Calculated properties

With r²SCAN+rVV10, we obtain for KNI in No. 14 a volume of 40 Å³ per atom.
With r²SCAN, we obtain for ScNi₂Cu₃ in No. 191 a volume of 13 Å³ per atom.
Calculations on Y₃Bi₂Te in No. 164 with r²SCAN+rVV10 yield a volume of 30 Å³ per atom.
With r²SCAN, we obtain for SrLaPd2In4 in Amm2 a volume of 24 Å³ per atom.
Calculations on V₃Cr₃Mn₂ in No. 47 with r²SCAN yield a volume of 13 Å³ per atom.
Calculations on Sc₁₃Ni₂ in No. 2 with r²SCAN yield a volume of 22 Å³ per atom.
With r²SCAN, we obtain for Y3Rh2PdIn3 in P-62m a volume of 21 Å³ per atom.
With r²SCAN+U+rVV10, we obtain for RbTlCuCl₅ in No. 15 a volume of 28 Å³ per atom.
With r²SCAN+rVV10, we obtain for RbUI₂Br₈ in No. 2 a volume of 37 Å³ per atom.
With r²SCAN, we obtain for LaNiPd2Ga4 in R-3m a volume of 17 Å³ per atom.
With r²SCAN, we obtain for GdPtAs in P63/mmc a volume of 21 Å³ per atom.
With r²SCAN, we obtain for PrCo2Al8 in Pbam a volume of 16 Å³ per atom.
Calculations on Cr4N in I41md with r²SCAN yield a volume of 12 Å³ per atom.
Calculations on SrPt₂Bi₄ in No. 136 with r²SCAN+rVV10 yield a volume of 27 Å³ per atom.
Calculations on Hf₂MnGa₃ in No. 194 with r²SCAN yield a volume of 16 Å³ per atom.
With r²SCAN+U, we obtain for BiNiSc₂O₆ in No. 146 a volume of 12 Å³ per atom.
Calculations on Ti₃VRh₂ in No. 65 with r²SCAN yield a volume of 15 Å³ per atom.
Calculations on C12H8CaN2O6 in P21/c with r²SCAN+rVV10 yield a volume of 10 Å³ per atom.
Calculations on Sr5CaBi4 in C2/m with r²SCAN+rVV10 yield a volume of 40 Å³ per atom.
Calculations on CsPb₂CrBr₈ in No. 2 with r²SCAN+U+rVV10 yield a volume of 33 Å³ per atom.
With r²SCAN, we obtain for BaIr₂Zn in No. 160 a volume of 24 Å³ per atom.
Calculations on Y₃CoAu in No. 12 with r²SCAN yield a volume of 24 Å³ per atom.
Experiment gives C8H11BO4 (P-1) a volume of 9.09 Å³/atom (105 K, diffraction). Calculations on C₈H₁₁BO₄ in No. 2 with r²SCAN+rVV10 yield a volume of 9 Å³ per atom.
With r²SCAN, we obtain for CuTiS₃ in No. 62 a volume of 19 Å³ per atom.
Measurements on CdTeO3 (Pnma) find a volume of 14.95 Å³/atom (293 K, diffraction). Calculations on monoclinic CdTeO₃ with r²SCAN yield a volume of 15 Å³ per atom.
Calculations on BaSr₂Al in No. 99 with r²SCAN yield a volume of 46 Å³ per atom.
With r²SCAN+rVV10, we obtain for Cs2NpI4Cl2 in C2/m a volume of 41 Å³ per atom.
Calculations on VNi₆Rh in No. 38 with r²SCAN yield a volume of 11 Å³ per atom.
With r²SCAN, we obtain for Y₂Ni₄GeSi₃ in No. 115 a volume of 15 Å³ per atom.
Calculations on C₉H₂₄Al₂N₂ in No. 13 with r²SCAN+rVV10 yield a volume of 8 Å³ per atom.
In the lab, BaIrIn4 (Pmma) shows a volume of 25.03 Å³/atom (273 K, diffraction). With r²SCAN, we obtain for BaIrIn₄ in No. 51 a volume of 26 Å³ per atom.
Calculations on CaLa₃Cu₄ in No. 123 with r²SCAN yield a volume of 24 Å³ per atom.